Computed values

| Formula | Space group | experiment | Method | Formation energy per atom [eV per atom] |
|---|---|---|---|---|
| Tl2Cd2(SO4)3 | P213 | - | PBE0 | -1.41 |
| CeRu₄Sb₁₂ | Im3̄ | - | r2SCAN+D3 | -0.41 |
| GaCl3 | C2/m | formation enthalpy -525 kJ/mol (298 K, thermochemical tables) | r2SCAN+D3 | -1.35 |
| BiO<sub>8</sub>Se<sub>2</sub>V | No. 14 | - | GGA-PBEsol | -1.40 |